Cu₂ZnSnSSe₃ in Cm ((001)-plane biaxial strain: +2%) was studied in PBEsol, where its lattice parameter a equals 8.036 angstrom, its lattice constant b equals 8.090 angstrom, its length of lattice vector c equals 6.766 angstrom, its theoretical density equals 5.435 g/cm3, its mean nearest-neighbour distance equals 2.357 angstrom and its distance from tin to the closest atom in its first coordination shell equals 2.489 angstrom.

the magnesium zinc cadmium oxide MgZn₃Cd₂O₆ in Cm ((100)-plane biaxial strain: +2%) was studied in PBE, where its lattice parameter a equals 12.24 angstrom, its lattice constant b equals 3.464 angstrom, its length of lattice vector c equals 8.191 angstrom, its theoretical density equals 5.356 g/cm3, its mean nearest-neighbour distance equals 2.045 angstrom and its distance from cadmium to the closest atom in its first coordination shell equals 2.205 angstrom.

LiGaSSe in P3m1 ((0001)-plane biaxial strain: +1%) was studied in PBE+D3(BJ), where its lattice parameter a equals 3.901 angstrom, its length of lattice vector c equals 12.88 angstrom, its theoretical density equals 3.673 g/cm3, its mean nearest-neighbour distance equals 2.407 angstrom, its distance from gallium to the closest atom in its first coordination shell equals 2.453 angstrom and its longest Ga bond length in the first coordination shell equals 2.511 angstrom.

Within LDA, the lithium silver chloride Li₅AgCl₆ in C2/m ((010)-plane biaxial strain: +2%) is found to have a lattice parameter a of 19.00 angstrom, a lattice constant b of 3.508 angstrom, a length of lattice vector c of 6.329 angstrom, a theoretical density of 2.963 g/cm3, a mean nearest-neighbour distance of 2.513 angstrom and a distance from chlorine to the closest atom in its first coordination shell of 2.470 angstrom.

Within PBEsol, wurtzite GaSb in P6₃mc ((0001)-plane biaxial strain: +0.5%) is found to have a lattice parameter a of 4.329 angstrom, a length of lattice vector c of 7.088 angstrom, a theoretical density of 5.528 g/cm3, a mean nearest-neighbour distance of 2.652 angstrom, a distance from gallium to the closest atom in its first coordination shell of 2.652 angstrom and a longest Ga bond length in the first coordination shell of 2.657 angstrom. In the lab, unstrained GaSb (F-43m) shows a density of 5.61 g/cm³ (300 K).

Within PBEsol, Ba3CdF8 in Pm (-1.2% uniaxial strain along [100]) is found to have a lattice parameter a of 6.534 angstrom, a lattice constant b of 3.988 angstrom, a length of lattice vector c of 7.557 angstrom, a theoretical density of 5.714 g/cm3, a mean nearest-neighbour distance of 2.430 angstrom and a distance from barium to the closest atom in its first coordination shell of 2.490 angstrom.

tetragonal Ag₂HgI₄ ((001)-plane biaxial strain: +1.2%) was studied in PBEsol, where its lattice parameter a equals 6.382 angstrom, its length of lattice vector c equals 12.43 angstrom, its theoretical density equals 6.061 g/cm3, its mean nearest-neighbour distance equals 2.798 angstrom, its distance from silver to the closest atom in its first coordination shell equals 2.794 angstrom and its longest Ag bond length in the first coordination shell equals 2.795 angstrom. Experiment gives unstrained Ag2HgI4 (I-4) a = 6.317, c = 12.633 Å (diffraction) and a density of 6.1 g/cm³ (298 K).

SnSi2 in Imma was studied in PBE, where its lattice parameter a equals 4.069 angstrom, its lattice constant b equals 12.44 angstrom, its length of lattice vector c equals 5.875 angstrom, its theoretical density equals 3.905 g/cm3, its mean nearest-neighbour distance equals 2.452 angstrom and its distance from tin to the closest atom in its first coordination shell equals 2.619 angstrom.

ordered NbAs₀.₅P₀.₅ in Pc (at 6 GPa) was studied in PBE, where its lattice parameter a equals 4.778 angstrom, its lattice constant b equals 4.778 angstrom, its length of lattice vector c equals 6.187 angstrom, its theoretical density equals 7.434 g/cm3, its mean nearest-neighbour distance equals 2.541 angstrom and its distance from arsenic to the closest atom in its first coordination shell equals 2.558 angstrom.

the lanthanum cerium nickel oxide LaCeNiO₄ in I4mm ((001)-plane biaxial strain: +1.5%) was studied in PBE (remark: doubtful), where its lattice parameter a equals 3.803 angstrom, its length of lattice vector c equals 12.93 angstrom, its theoretical density equals 7.132 g/cm3, its mean nearest-neighbour distance equals 2.088 angstrom, its distance from oxygen to the closest atom in its first coordination shell equals 1.902 angstrom and its longest O bond length in the first coordination shell equals 2.334 angstrom.

ZrCr4Nb3N8 in R3m (at 10 GPa) was studied in LDA, where its lattice parameter a equals 3.008 angstrom, its length of lattice vector c equals 55.74 angstrom, its theoretical density equals 7.870 g/cm3, its mean nearest-neighbour distance equals 2.042 angstrom and its average nearest-neighbor distance at the 6-coordinate Cr site equals 2.027 angstrom.

the titanium tantalum nickel boride Ti₂Ta₂Ni₂B in I4̄m2 was studied in PBE, where its lattice parameter a equals 8.243 angstrom and its length of lattice vector c equals 11.62 angstrom.